Compound; Symmetry; Case; Method; Remark; Result; lab value
HoPO4; I41/amd; -; PBE, Reuss's bound, as under hydrostatic pressure; -; B0 133 GPa; bulk modulus = 152 GPa (zircon, single crystal, 300 K, high-pressure single-crystal XRD)
IrNb; P4/mmm, tetragonal; -; r2SCAN+rVV10; -; E_form -0.58 eV per atom; -
CoBr2; P-3m1; on the r2SCAN structure; DFT-HSE06; on the structure from r²SCAN, of the electrons alone, at long wavelengths; "refraction index 1.96; Δn 0.255"; -
Ba3GeS5; Pnma, orthorhombic; -; rVV10; -; E_form -1.71 eV per atom; -
L12 Rh3Zr; -; -; PBE+D3; -; lattice parameter a 3.914 Å; a = 3.928 Å (Cu3Au-type, zirconium-rich limit of homogeneity range)
orthorhombic Sb2Se3; Pnma; -; r2SCAN-L; -; theoretical band-gap energy 1.10 eV; band gap = 1.15 eV
cubic spinel Cr2CdO4; -; -; PBEsol+U, on the crystal relaxed again in that; -; maximum Gamma-point phonon wavenumber with the LO-TO correction 672 1/cm; -
rock-salt RbCl; Fm-3m, cubic; -; HSEsol; -; TO phonon wavenumber at the Brillouin zone centre 116 1/cm; zone-centre TO phonon = 117 cm⁻¹
YCl3; C2/m, monoclinic; -; RPBE; -; E_form -2.31 eV per atom; formation enthalpy = -984 kJ/mol (298 K)
OsCa3LiO6; R-3c, rhombohedral; -; DFT-r2SCAN; -; μ_spin(Os) 1.32 μB; ordered moment = 2.2 μB (for Os, neutron powder diffraction)
diamond-cubic Ge; Fd-3m, cubic; -; OFR2; -; "TO phonon wavenumber at the Brillouin zone centre 295 1/cm; LO(Γ) frequency 295 1/cm"; zone-centre TO phonon = 300.7 cm⁻¹ (diamond, single crystal, 298 K, Raman scattering), zone-centre LO phonon = 301 cm⁻¹ (diamond, 298 K)
α-Hf; -; -; r2SCAN+D3; -; "lattice parameter a 3.183 Å; cell length c 5.025 Å"; a = 3.2, c = 5.08 Å (hcp, 298 K)